Simulation summary

compound & space group & system & functional & remark & net magnetic moment [μB per atom] & measured \\
\hline
tetragonal CoPt₂ & I4/mmm & (110) surface plane, film 5.7 angstroms in thickness & r2SCAN meta-GGA & - & 0.99 & - \\
tetragonal Fe₅ScTa₄ & P4/mmm & - & HISS & - & 0.30 & - \\
hexagonal AsFe₃ & P6₃/mmc & - & optB86b-vdW & - & 1.46 & - \\
orthorhombic Co₃Mn₂Ta & Cmmm & (010) surface plane, film 18.5 angstroms in thickness & GGA-PBEsol & - & 1.52 & - \\
tetragonal CuFeO & P4/nmm & two-dimensional structure, 2-layer slab & HISS & not the ground state; doubtful: the cells may be in different spin or electronic states, so their differences needn't come from the stated change & 1.32 & - \\
tetragonal CoO₆Sr₂W & I4/m & (100) surface plane, film 11.0 angstroms in thickness & GGA-PBEsol & not the ground state & 0.30 & - \\
MnAu2Sn6 & Immm & - & optB86b-vdW & - & 0.29 & - \\
triclinic CoNiPt₂ & P1̄ & - & HISS & - & 0.93 & - \\
orthorhombic CoNi & Pnma & (100) surface plane, film 8.5 angstroms in thickness & AM05 & - & 1.22 & - \\
CrB-type BMn & - & - & r2SCAN+rVV10 & - & 1.03 & saturation moment per atom 0.77 μB (10 K, vibrating-sample magnetometry) \\
monoclinic CoCr₂Te₄ & C2/m & (001) surface plane, film 11.6 angstroms in thickness & r2SCAN meta-GGA & - & 1.07 & - \\
rhombohedral Cs₃Gd₄RbSe₈ & R3̄m & - & HISS & - & 1.75 & - \\
FePt3Cu4 & P-1 & - & HISS & - & 0.43 & - \\
FeCoSb4 & P2/m & (110) surface, 11.2 Å film & HSE06 hybrid DFT & - & 0.33 & - \\
Ta2MoO6 & C2/m & - & HSEsol & - & 0.44 & - \\
tetragonal CoIr₃ & I4/mmm & (100) surface plane, film 3.7 angstroms in thickness & GGA-PBEsol & - & 0.55 & - \\
monoclinic Fe₂Ir₂Pt₃Rh₂ & Cm & - & DFT-LDA & not the ground state & 0.61 & - \\
orthorhombic Cr₃Mn₄Ru & Pmmm & - & GGA-PBEsol & doubtful & 0.25 & - \\
ZrTa2Fe3 & P4/mmm & (101) surface, 11.6 Å film & GGA-PBEsol & - & 0.19 & - \\
rhombohedral NaNdSe₂ & R3̄m & (112̄0) surface plane, film 6.3 angstroms in thickness & GGA-PBEsol & - & 0.75 & - \\
rhombohedral CoRh₂Ru & R3̄m & - & vdW-DF & - & 0.45 & - \\
AlMn₂O₆ & - & thin (101̄0)-oriented layer, thickness ≈ 8 Å, indices referred to the ordered cell, Zn substituted for the outermost Mn & HSE06 hybrid DFT & - & 0.00 & - \\
cubic CoRhSnZn & F4̄3m & (110) surface plane, film 8.6 angstroms in thickness & DFT-LDA & - & 0.01 & - \\
triclinic Cs₄IrO₂S₂ & P1̄ & - & GGA-PBEsol & - & 0.11 & - \\